When MoCrO₆ (No. 6) is calculated with PBE+D3(BJ), the lowest zone-center optical phonon frequency (negative if imaginary) is 69.87 cm^-1.
We ran PBEsol on BaO2 (Fm-3m) and found that its heat of formation is -1.08 eV per atom. As measured, BaO2 (I4/mmm) has a formation enthalpy of -642 kJ/mol, or -2.22 eV/atom (298 K).
When AlNbC2 (P3m1) is calculated with PBEsol, the heat of formation is 0.07 eV per atom.
We ran WC on LiBa3N (P63/mmc) and found that its calculated band-gap energy is 0.00 eV.
We ran LDA on Ga₃AlSb₄ (No. 38) and found that its calculated direct band gap is 0.215 eV.
When B2 AuZn (Pm-3m) is calculated with PBEsol, the lattice parameter along the a axis is 3.129 angstrom, the mass density is 14.21 g/cm^3 and the average distance from each atom to its closest neighbor is 2.710 angstrom. In experiments on it, a = 3.152 Å (CsCl type (B2)).
When 2H-AgCoO₂ (+1.5% isotropic strain within the (0001) plane) is calculated with PBE+U, the strain-induced change in total energy is 4.247 meV per atom and the half-trace of the in-plane stress tensor (compression negative) is 4.471 GPa.
When GaBP₂ (No. 115) is calculated with PBEsol, the bulk elastic modulus is 117 GPa.
We ran PET-OMAD-S (machine-learned potential) on W₂TiVO₈ (No. 35) and found that its Hill shear modulus is 115.0 GPa, its Young's modulus E in the Hill approximation is 299.6 GPa, its Poisson's ratio from the Hill-averaged bulk and shear moduli is 0.302, its longitudinal sound velocity vl (polycrystalline) is 7.209 km/s, its transverse elastic wave velocity in the polycrystal is 3.837 km/s and its ΘD (elastic) is 582.3 K.
When BaCuNiSb2 (I-4m2) (on the lattice of BaCuNiAs2) is calculated with PBE, the DOS within ~0.2 eV of EF is 0.438 states/eV per atom.
When TiRuO3 (R3c) (at 2.5 GPa) is calculated with r2SCAN, the volume change is -1.039 %.
We ran PBEsol on GaAlSb₂ (No. 160) (+2.4% isotropic strain within the (0001) plane) and found that its lattice parameter along the a axis is 4.448 angstrom, its length of lattice vector c is 21.00 angstrom, its mass density is 4.710 g/cm^3, its average distance from each atom to its closest neighbor is 2.666 angstrom, its shortest Al nearest-neighbour distance is 2.674 angstrom and its maximum distance from Al to its first-shell neighbors is 2.701 angstrom.
We ran PBEsol on GaAlP₂ (No. 115) (uniaxial strain ∥ [001]: +0.75%) (remark: without LO-TO splitting) and found that its top zone-centre optical mode is 431 cm^-1.
When PbGeZrTiO₆ (No. 25) is calculated with PBEsol, the mass density is 6.382 g/cm^3, the average distance from each atom to its closest neighbor is 1.987 angstrom, the lattice parameter along the a axis is 5.520 angstrom, the unit-cell parameter b is 5.562 angstrom, the length of lattice vector c is 4.363 angstrom and the mean distance d_avg of the 4 nearest atoms from the Ge site is 2.185 angstrom.
When Na₈InHg₃Pb₄ (No. 187) (-1.5% isotropic strain within the (0001) plane) is calculated with PBE, the mean atomic volume is 29.7 A^3/atom.
When AuAg₇InBi (No. 6) is calculated with vdW-DF-C09, the DOS within ~0.2 eV of EF is 0.280 states/eV per atom.
When Ni₄HfZrSi₄ (No. 65) (uniaxial strain ∥ [010]: -0.5%) is calculated with PBEsol, the mean atomic volume is 13.3 A^3/atom.
When cubic SrHfO3 (Pm-3m) (+0.8% uniaxial strain along [110]) is calculated with HSE06@PBE, the calculated band-gap energy is 5.46 eV. Experimentally, unstrained SrHfO3 (cubic perovskite, Pm-3m) has a band gap of 6.1 eV.
We ran AM05 on ideal β-cristobalite GeO2 (Fd-3m) (+2% biaxial strain in the (110) plane) and found that its mean atomic volume is 21.9 A^3/atom. When unstrained GeO2 (P42/mnm) is measured, the volume is 9.26 Å³/atom (diffraction).
When YTaO4 (P-4m2) is calculated with MS2, the orientationally averaged effective hole mass (harmonic average) is 1.358 m_0.
When Cd₃NSb (No. 47) is calculated with PBE, the DOS within ~0.4 eV of EF is 0.305 states/eV per atom.
When CsWN₂F (No. 123) is calculated with PBE, the mean atomic volume is 15.0 A^3/atom.
When NbW₃Se₈ (No. 44) (-1% isotropic strain within the (010) plane) is calculated with PBE+D3(BJ), the strain-induced change in total energy is 3.003 meV per atom and the half-trace of the in-plane stress tensor (compression negative) is -2.337 GPa.
When Ti₃Pd₅ (No. 123) is calculated with PBE, the mean atomic volume is 15.7 A^3/atom.
When InAlN₂ (No. 156) (uniaxial strain ∥ [0001]: +3%) is calculated with LDA, the calculated direct band gap is 0.475 eV. As measured, Al0.5In0.5N (alloy, wurtzite, P63mc) has an optical gap of 2.56 eV (film, sputtered on sapphire, degenerate n-type 10^20-10^21 cm-3, Burstein-Moss shifted).
When NiCu₂Al₂ (No. 160) is calculated with EAM (force field) (remark: doubtful: it relaxed to a cell whose proportions differ from the given one's by over 8%), the bulk elastic modulus is 79 GPa.
We ran PET-MAD-S 1.6 (machine-learned potential) on Cd₅HgTe₆ (No. 12) and found that its heat of formation is -0.37 eV per atom.
We ran PET-OMat-S (machine-learned potential) on D022 VPt₃ (No. 139) (uniaxial strain ∥ [110]: -2%) and found that its strain-induced change in total energy is 6.016 meV per atom and its applied uniaxial stress (σ > 0 for tension) is -6.748 GPa.
We ran PBEsol on SrCaTa₂O₆ (No. 121) and found that its mean atomic volume is 12.6 A^3/atom.
We ran LDA (VWN) on MgZnO₂ (No. 65) ((001) biaxial strain, ε∥ = +1.6%, ε⊥ = 0) and found that its calculated direct band gap is 1.882 eV. Experimentally, MgZnO2 (alloy, P63mc) has a band gap of 4.5 eV (film).
When AuCoSn₂ (No. 156) (+0.5% isotropic strain within the (0001) plane) is calculated with PET-MAD-S 1.6 (machine-learned potential), the mean atomic volume is 19.6 A^3/atom.
We ran PBEsol on B2 MnNi (No. 221) (+2.4% isotropic strain within the (110) plane) (remark: not the ground state) and found that its calculated band-gap energy is 0.00 eV. As measured, unstrained MnNi (L1_0, P4/mmm) has a band gap of 0 eV (a metal, no gap).